formula & symmetry & theory & remark & formation energy per atom [eV/atom] & experiment \\
\hline
In$_{2}$Te$_{3}$ & Imm2, no. 44 & r2SCAN, corrected for spin-orbit coupling & - & -0.44 & In2Te3 (F-43m): formation enthalpy -47 kcal/mol (298 K) \\
Ba4Cu3Ge20 & Pm-3n & vdW-DF-cx & - & -0.33 & - \\
CsDyCdSe$_{3}$ & Cmcm, no. 63 & revPBE & - & -1.34 & - \\
Li2In2SiSe6 & Cc & HSEsol & - & -0.88 & - \\
B2 ScRh & Pm-3m & HSE06 & - & -1.24 & formation enthalpy -189 kJ/mol, or -0.979 eV/atom \\
NaGe$_{3}$P$_{3}$ & Pmc2$_{1}$, no. 26 & r2SCAN & - & -0.22 & - \\
B1 SrO & - & PBE & - & -2.72 & formation enthalpy -592 kJ/mol (298 K, Kubaschewski thermochemical tables) \\
cubic Laves phase ZrCo$_{2}$ & - & rev-vdW-DF2 & - & -0.36 & formation enthalpy -107 kJ/mol (298 K, direct synthesis calorimetry) \\
cubic BaZrO3 & Pm-3m & r2SCAN+rVV10 & - & -3.67 & formation enthalpy -3.68 eV/atom (cubic perovskite, powder, 298.15 K, emf third-law analysis combined with binary oxide data) \\
Y$_{2}$C electride & - & PBE & - & -0.31 & - \\
ThOTe & P4/nmm & HSE06 & it relaxed far from the starting structure & -2.82 & - \\
zincblende AlN & - & RPBE & - & -1.19 & AlN (hexagonal, P63mc): formation enthalpy -318.6 kJ/mol \\
δ-TiN & - & PET-MAD (a learned potential that was trained on r2SCAN), at its own relaxed structure and not DFT's & - & -1.96 & formation enthalpy -338 kJ/mol (cubic, 298 K) \\
EuB$_{6}$ & Pm$\bar{3}$m, no. 221 & LAK & - & -0.51 & - \\
B2 CoAl & Pm-3m & rVV10 & - & -0.60 & formation enthalpy -26.4 kcal/mol (CsCl type) \\
GdPdBi & F-43m & HSE06, corrected for spin-orbit coupling & - & -1.09 & - \\
YAG (Y$_{3}$Al$_{5}$O$_{12}$) & - & r2SCAN & - & -3.57 & formation enthalpy -7177 kJ/mol (298 K, calorimetry) \\
chalcopyrite CdSnAs2 & I-42d & LDA & - & -0.08 & formation enthalpy -60.7 kJ/mol \\
L10 FePt & - & vdW-DF-cx & - & -0.22 & formation enthalpy -45.9 kJ/mol (give or take 0.02) \\
B2 TiCo & Pm$\bar{3}$m, no. 221 & vdW-DF3-opt2 & - & -0.42 & formation enthalpy -82.6 kJ/mol (298 K, direct synthesis calorimetry) \\
chalcopyrite-type ZnSiP$_{2}$ & - & SCAN & - & -0.39 & formation enthalpy -123.9 kJ/mol, or -0.321 eV/atom \\
Tl2Ba2CaCu2O8 & I4/mmm & B3LYP & - & -1.63 & - \\
B2 YIr & Pm-3m & PET-OMat (a learned potential that was trained on PBE), at its own relaxed structure and not DFT's & - & -0.81 & formation enthalpy -132 kJ/mol, or -0.683 eV/atom (powder, direct synthesis calorimetry at 1473 K) \\
RhSi & P2$_{1}$/c, no. 14 & HSE06+D3 & - & -1.14 & RhSi (P213): formation enthalpy -0.63312 eV/atom \\